## Ag₂CuIn in P3m1
DFT (PBEsol) results
cell volume per atom: 16.9 Å³/atom

## β-quartz GeO2 in P6222
evGW0@r2SCAN results
calculated lowest direct band-gap energy E_dir: 7.003 eV
observed: GeO2 (rutile, P42/mnm): band gap = 4.68 eV (10 K, optical absorption)

## ilmenite-type MgGeO₃
DFT-LDA results
me*: 0.34 m_0

## Ta₃W₁₃ in Amm2, external pressure of 10 GPa
OFR2 results
calculated E_gap: 0.00 eV

## Ag₂ZnGa₂S₅ in Cm
DFT (PBEsol) results
directional harmonic mean hole mass ⟨1/mh*⟩⁻¹: 0.732 m_0

## CaAuLi3 in I4mm
HSE12+SOC results
near-Fermi-level density of states (DOS, window half-width ≈ 0.2 eV): 0.372 states/eV per atom

## CS₂ in P4₂/mnm
MACE-MPA-0+D3(BJ) (machine-learned potential) results
remark: doubtful: it relaxed to a cell whose proportions differ from the given one's by over 8%
formation energy from the elements: 0.22 eV per atom

## TiWN₂ in P3m1, under uniaxial strain of +0.8% in the [1-100] direction
LAK results
near-Fermi-level density of states (DOS, window half-width ≈ 0.2 eV): 0.572 states/eV per atom

## CoAl₃ in P6₃/mmc, under uniaxial strain of +2.25% in the [0001] direction
DFT-LDA results
cell volume per atom: 13.7 Å³/atom

## Co3Ni4 in C2/m
mBEEF results
remark: doubtful: it includes the strain energy of another functional's geometry
formation energy from the elements: -0.04 eV per atom

## Te in Pm-3m, external pressure of 3 GPa
HSE06 hybrid DFT results
calculated E_gap: 0.00 eV
observed: Te (P3121) at ambient pressure: band gap = 0.34 eV (298 K)

## Ba3NbFe2S9 in P-3m1
DFT (PBEsol) results
cell volume per atom: 20.7 Å³/atom